Computed values

Crystal; Space group; System; Functional; Result; measured
MgCN2; P63/mmc; -; HSE06; computed band gap 4.97 eV; -
MgCrO₄·5H₂O; P-1, #2; -; r²SCAN+rVV10; formation energy -1.43 eV/atom; -
Hf6NiSi2; P-62m; -; r²SCAN, for the best-conducting or the mean polarisation; energy of the lowest plasmon for the best-conducting or the mean polarisation 18.57 eV; -
krauskopfite (BaSi₂O₄(OH)₂·2H₂O); -; -; r2SCAN; formation energy -2.05 eV/atom; -
HfPtSn; F-43m; -; r2SCAN; electronic permittivity by r2SCAN 14.74; -
Li2BaW2O8; P-3; -; r2SCAN; volume 17.4 Å³/atom; -
Hg1 Na2; P6/mmm, #191; -; r2SCAN; volume 25.4 Å³/atom; -
Co1 F5 Li3; P2₁, #4; -; r²SCAN+U; "bulk modulus 71 GPa; shear modulus 39 GPa; Young's modulus 99 GPa"; -
C1 Ca2 F2 N2; P2₁/m, #11; -; HSE06; static dielectric constant 7.7; -
TlBC4N4; I41/a; -; r2SCAN; magnetic moment 0.00 μB/atom; -
Al1 Ga3 Se4; P3m1, #156; -; r²SCAN with independent particles and rev-vdW-DF2's gap; "electronic permittivity by independent particles 8.43; spread of the onset of absorption between polarisations 1.09 eV"; -
Ac7 Cs4 Na3 O14; P3m1, #156; -; r²SCAN, of the electrons alone, at long wavelengths; "refractive index 1.884; birefringence 0.137"; -
Nb2 Re1 Rh1; Fm-3m, #225; -; r2SCAN; "density 12.20 g/cm³; energy above competing phases 140 meV/atom; cohesive energy 6.73 eV/atom; states at Fermi level 0.66 per eV per atom"; -
CsCl-type LiAg; Pm-3m; compare: structure; PBE; "volume in PBE 16.03 Å³ per atom; formation energy in PBE -0.224 eV per atom"; volume = 15.90 Å³/atom (diffraction)
As1 Au1 Te4; P2/m, #10; -; PBEsol; "density 8.30 g/cm³; states at Fermi level 0.57 per eV per atom"; -
Al1 Cs2 H5; I4mm, #107; -; HSE06; computed least direct gap 2.89 eV; -
C1 In2 O5; Cm, #8; -; HSE06; "computed least direct gap 4.08 eV; density 5.40 g/cm³; energy above competing phases 38 meV/atom"; -
Au1 Cu1 Ni2 Sn4; P-3m1, #164; -; PBEsol; volume 18.3 Å³/atom; -
F6 Na1 Rb2 Tl1; Fm-3m, #225; -; the Bethe-Salpeter equation (on r²SCAN's bands); "binding energy of the lowest singlet exciton by the Bethe-Salpeter equation 1.975 eV; height of the first bright exciton above the lowest singlet 392 meV; total oscillator strength of the first bright exciton 2.18 per nm³; best-polarised oscillator strength of the first bright exciton 2.2 per nm³; height of the lowest singlet exciton above the lowest triplet 1183.9 meV"; -
Se4 Si1 Sr1 Zn1; Ama2, #40; -; r2SCAN; "density 4.44 g/cm³; energy above competing phases -8 meV/atom; cohesive energy 3.75 eV/atom"; Se4 Si1 Sr1 Zn1 (orthorhombic): density = 4.503 g/cm³ (calculated from X-ray cell)
Cu1 I7; P1, #1; -; r²SCAN+rVV10; "depth of the polar well 12.6 meV per atom; barrier to reversing the polarisation 12.6 meV per atom"; -
BaPd5; P6/mmm; -; r2SCAN; resistivity at 300 K of a square wire 8 nm wide in r2SCAN 28.6 μΩ cm; -
Au1 Te2 Tl1; P4/mbm, #127; -; r²SCAN with spin-orbit coupling; inversion energy by r2SCAN (negative if inverted) 1.09 eV; -
CaAl2Si2-type BaCd₂As₂; P-3m1, #164; -; r2SCAN; static dielectric constant 21.1; -